{"formula": "TiCu", "sg": "Pmma", "xc": "optB86b-vdW", "remark": "doubtful: it includes the strain energy of another functional's geometry", "E_form [eV per atom]": -0.07, "observed": "TiCu (P4/nmm): formation enthalpy -22.25 kJ/mol (calorimetry)"}
{"formula": "Al₃GaInP₅", "sg": "Imm2", "case": "-0.5% equibiaxial strain in (001)", "xc": "r²SCAN", "remark": "without LO-TO splitting", "highest Γ-point phonon frequency [1/cm]": 475}
{"formula": "Li₂Na₄PSb", "sg": "Amm2", "xc": "GGA-PBEsol", "lowest optical phonon frequency at Γ (imaginary shown as negative) [1/cm]": 69.05}
{"formula": "ZnMg₃O₄", "sg": "Pm3̄m", "case": "+1% equibiaxial strain in (001)", "xc": "LDA", "atomic volume [Å³ per atom]": 9.3}
{"formula": "BaCaAu2P2", "sg": "P-3m1", "case": "on the lattice of BaCaAg2P2", "xc": "r²SCAN", "⟨dNN⟩ [Å]": 2.786, "average distance from the Au site to its 3 nearest neighbors [Å]": 2.550}
{"formula": "diamond-structure lead", "sg": "Fd3̄m", "xc": "PET-MAD-S 1.6 (machine-learned potential)", "highest phonon frequency at q = 0 for the cell used in the calculation [1/cm]": 119.1}
{"formula": "HgZn₂AsI₃", "sg": "Pm", "xc": "BEEF-vdW", "atomic volume [Å³ per atom]": 37.6}
{"formula": "Al₂GaBN₄", "sg": "I4̄2m", "xc": "r²SCAN", "remark": "doubtful: two programs disagree under PBEsol", "κL,c(300 K) [W m⁻¹ K⁻¹]": 68.26}
{"formula": "Cr2Co", "sg": "Fd-3m", "xc": "PET-MAD-S 1.6 (machine-learned potential)", "lowest optical phonon frequency at Γ (imaginary shown as negative) [1/cm]": 144.4}
{"formula": "CuLi₄", "sg": "I4/mmm", "xc": "HSE06", "atomic volume [Å³ per atom]": 17.1}
{"formula": "RhPt4Al5", "sg": "P4/mmm", "xc": "vdW-DF3-opt2", "DOS near EF (about ±0.2 eV) [states/eV per atom]": 0.391}
{"formula": "Zr₂Mg₃", "sg": "R3̄m", "xc": "HISS", "remark": "without LO-TO splitting", "highest Γ-point phonon frequency [1/cm]": 247}
{"formula": "inverse Heusler AlCoTi₂", "xc": "PBEsol+DMFT", "highest long-lived on-site d-electron moment in the paramagnetic (PM) phase [μB]": 1.178, "largest instantaneous d-shell magnetic moment [μB]": 1.933, "quasiparticle mass enhancement 1/Z": 1.987}
{"formula": "Cd₄Hg₂TeSSe₄", "sg": "Cm", "xc": "Stillinger-Weber (force field)", "isotropic aggregate VS [km/s]": 1.979, "Debye temperature derived from elastic moduli [K]": 215.6}
{"formula": "TaKAs₂", "sg": "I4̄2d", "xc": "optB88-vdW", "calculated minimum vertical band gap [eV]": 0.720}
{"formula": "SnSi₄Ge₅", "sg": "Imm2", "xc": "r²SCAN", "atomic volume [Å³ per atom]": 22.6}